Task: estimate the GGA-PBEsol result for Ti2MnIr2PdIn2 (space group P-4m2).
Answer: formation energy -0.47 eV per atom

Task: estimate the optB88-vdW result for TiNbRh6In4 (space group Cmmm) (remark: doubtful: it includes the strain energy of another functional's geometry).
Answer: formation energy -0.43 eV per atom

Q: What does r²SCAN give for V5Mn3 (space group P4/mmm) (remark: doubtful: it includes the strain energy of another functional's geometry)?
A: The formation energy is -0.14 eV per atom.

Task: estimate the SevenNet-0+D3(BJ) (machine-learned potential) result for HfPtO4 (space group Cmmm) (started as Cmmm).
Answer: formation energy -2.01 eV per atom

Task: estimate the r²SCAN result for IrMn8 (space group I4/mmm) (remark: not the ground state; doubtful: the reference from which the result counts may be unsound).
Answer: formation energy 0.43 eV per atom

Task: estimate the PBEsol+D3(BJ) result for C12H18Cd2Cl4N6Te2 (space group P-1) (remark: doubtful: it includes the strain energy of another functional's geometry).
Answer: formation energy -0.21 eV per atom

Q: What does LDA give for ordered Cd0.25Mg0.75Se (space group Pmm2)?
A: The formation energy is -1.06 eV per atom.

Task: estimate the mBEEF result for VRuCoCd (space group P4mm).
Answer: formation energy -0.05 eV per atom

Q: What does GGA-PBEsol give for CaFeIrGe2 (space group C2) (remark: doubtful: it relaxed to a cell whose proportions differ from the given one's by over 8%)?
A: The formation energy is -0.52 eV per atom.

Q: What does r²SCAN give for Ca4RhIn3 (space group Pmm2)?
A: The formation energy is -0.50 eV per atom.

Q: What does GGA-PBEsol give for PbCd2Se2Te (space group Immm)?
A: The formation energy is -0.39 eV per atom.

Experiment gives TiAl (P4/mmm) a formation enthalpy of -72.7 kJ/mol.
Task: estimate the AM05 result for B2 TiAl (space group Pm-3m).
Answer: formation energy -0.28 eV per atom

Q: What does GGA-PBEsol give for V4GaGeC2 (space group P-6m2)?
A: The formation energy is -0.57 eV per atom.

Q: What does r²SCAN give for NdRu2CP (space group Cmcm) (remark: doubtful: it includes the strain energy of another functional's geometry)?
A: The formation energy is -0.76 eV per atom.

As measured, NaHSe (II, R-3m) has a formation enthalpy of -27.8 kcal/mol.
Q: What does optB88-vdW give for NaHSe (space group P4/nmm)?
A: The formation energy is -0.68 eV per atom.

Task: estimate the HSE result for Cd3Zn8 (space group C2/m).
Answer: formation energy 0.07 eV per atom

Q: What does RPA@r2SCAN give for SrCaRuH6 (space group F-43m)?
A: The formation energy is -0.62 eV per atom.

Task: estimate the LDA result for InSeCl (space group Pmmn) (remark: doubtful: it includes the strain energy of another functional's geometry).
Answer: formation energy -0.82 eV per atom

Q: What does r²SCAN give for ZrTa2W8 (space group C2/m)?
A: The formation energy is -0.01 eV per atom.

Task: estimate the rVV10 result for C16H4F6P2S2 (space group P-1).
Answer: formation energy -0.36 eV per atom

Task: estimate the rVV10 result for ordered Zr0.25Ti0.75S2 (space group R-3m).
Answer: formation energy -1.48 eV per atom

Task: estimate the PET-MAD-S 1.6 (machine-learned potential) result for Nb3Ru4Al (space group R-3m).
Answer: formation energy -0.48 eV per atom

Q: What does GGA-PBEsol give for BaSrGa2F10 (space group C2)?
A: The formation energy is -3.17 eV per atom.

Q: What does AM05 give for CaLa2ZrO6 (space group R-3) (remark: doubtful: it includes the strain energy of another functional's geometry)?
A: The formation energy is -3.30 eV per atom.

Q: What does GGA-PBEsol give for LiZn2AlO4 (space group I-42m)?
A: The formation energy is -2.13 eV per atom.

Task: estimate the GGA-PBEsol result for Ni5Cu3In4 (space group P3m1).
Answer: formation energy -0.05 eV per atom

Q: What does r2SCAN+rVV10 give for Nb3Si5C6Ge2 (space group P3m1)?
A: The formation energy is 0.03 eV per atom.

Q: What does r²SCAN give for Sc4Pt3In (space group R-3m)?
A: The formation energy is -1.12 eV per atom.

Task: estimate the r²SCAN result for TiAlN2 (space group R-3m).
Answer: formation energy -1.62 eV per atom

Q: What does PET-OMat-S (machine-learned potential) give for Mg2PtAl (space group P63/mmc)?
A: The formation energy is -0.71 eV per atom.

Task: estimate the r²SCAN result for Mg4RuAg3 (space group P4/mmm).
Answer: formation energy -0.11 eV per atom

Task: estimate the r²SCAN result for Li2LuMnSe4 (space group P2/m).
Answer: formation energy -1.44 eV per atom